First-principles data

Hf5C4N (R-3m) by OFR2 -> calculated VBM–CBM gap 0.00 eV
SnTaO3 (C2), (100) biaxial strain, ε = -0.8% by DFT (r2SCAN) -> ΔE vs. the undeformed cell 1.059 meV/atom, avg. in-plane stress (+ = tension) -1.050 GPa
Ni4Ag (I4/m) by SevenNet-l3i5 (machine-learned potential) -> C44 86.87 GPa, Poisson's ratio from the Hill-averaged bulk and shear moduli 0.355, longitudinal acoustic velocity (polycrystalline average) 5.306 km/s, v_t (polycrystal) 2.513 km/s, Θ_D (elastic) 365.5 K
AgIn (Pm-3m) by PBEsol+D3(BJ) -> calculated VBM–CBM gap 0.00 eV
Sc3Ni2Ag (P4/mmm), (100) biaxial strain, ε = -1.2% by DFT (r2SCAN) -> unit-cell parameter c 9.902 Å, D_calc 5.903 g/cm³, average nearest-neighbor distance ⟨d_NN⟩ 2.761 Å, d_min(Ag–first shell) 2.950 Å, longest Ag bond length in the first coordination shell 3.402 Å, lattice strain Δd/d_0 of the (100) planes 1.326 %
TaCl3Br (C2/m) by rVV10 -> CBM effective mass 1.99 mₑ
La2GeBr2 (R-3m) by rVV10 -> C33 32.13 GPa, C44 11.48 GPa, Poisson's ratio from the Hill-averaged bulk and shear moduli 0.272
Li2MnCl4 (I-42m), ferromagnetic alignment by DFT (PBEsol) -> maximum site-projected spin moment 4.332 μ_B
Ti2AlO5 (Cmcm) by hybrid DFT (HSE06) (remark: doubtful: it includes the strain energy of another functional's geometry) -> enthalpy of formation -3.14 eV/atom
Sc3Ag3Te2Se4 (C2/m), +3.38% shear strain between [001] and [010] by DFT (r2SCAN) -> ΔE vs. the undeformed cell 1.010 meV/atom, shear stress 0.410 GPa
In2HfSiO7 (Cm), -0.8% [001] uniaxial strain by DFT (r2SCAN) -> ΔE vs. the undeformed cell 0.351 meV/atom, longitudinal stress in uniaxial tension (+) or compression (−) -0.887 GPa
Mg4SSe2Te (C222) by PET-OMat-S (machine-learned potential) -> average volume per atom 27.6 Å3/atom
K3AlF6 (tripotassium hexafluoroaluminate) (Fm-3m) by hybrid DFT (HSE06) -> calculated VBM–CBM gap 8.56 eV
Fr4ZnP2 (R-3m), lattice parameters set to Fr4CdP2 values by DFT (r2SCAN) -> compression modulus 11 GPa
In6Al2O (Fm-3m), lattice parameters set to Sc6Al2O values by DFT (PBEsol) -> longitudinal acoustic velocity (polycrystalline average) 4.198 km/s, v_t (polycrystal) 1.416 km/s, Θ_D (elastic) 180.8 K
delafossite CuAlO2 (R-3m), +1% uniaxial strain along [0001] by LAK -> ΔE vs. the undeformed cell 1.567 meV/atom, longitudinal stress in uniaxial tension (+) or compression (−) 5.493 GPa
BaPd2AsSb (I4/mmm), +2.25% shear strain between [001] and [110] by DFT (r2SCAN) -> D(E) averaged from about 0.2 eV below to about 0.2 eV above E_F 0.396 states/eV per atom, ΔE vs. the undeformed cell 1.518 meV/atom, shear stress 0.936 GPa
zinc-blende mercury(II) sulfide, uniaxially strained by +3.6% along [110], zero transverse strain by ωB97X -> calculated VBM–CBM gap 4.42 eV [lab value: HgS (F-43m): optical gap = 0.54 eV (film, absorption edge from transmission and reflection)]
Sb (Fm-3m) by DFT (r2SCAN) -> average volume per atom 27.2 Å3/atom [lab value: volume = 24.49 Å³/atom (diffraction)]
C14H14N4O6 (P-1), at 3 GPa by rVV10 -> lowest zone-center optical phonon frequency (negative if imaginary) 48.50 cm-1
NOClF4 (I4cm) by HSE06+D3 -> lattice constant a 6.072 Å, unit-cell parameter c 10.85 Å, D_calc 2.349 g/cm³, average nearest-neighbor distance ⟨d_NN⟩ 1.578 Å, d_min(O–first shell) 1.087 Å, longest O bond length in the first coordination shell 1.087 Å
Lu2AsTe (P3m1) by r2SCAN+SOC (remark: doubtful: it includes the strain energy of another functional's geometry) -> enthalpy of formation -1.55 eV/atom
Cu2HgGeSeTe3 (Cm), (001) biaxial strain, ε = -2.4% by DFT (r2SCAN) -> lattice constant a 8.403 Å, cell length b 8.421 Å, unit-cell parameter c 7.335 Å, D_calc 6.686 g/cm³, average nearest-neighbor distance ⟨d_NN⟩ 2.502 Å, d_min(Hg–first shell) 2.723 Å
Ag6PNbS8 (P-4m2) by hybrid DFT (HSE06) -> enthalpy of formation -0.40 eV/atom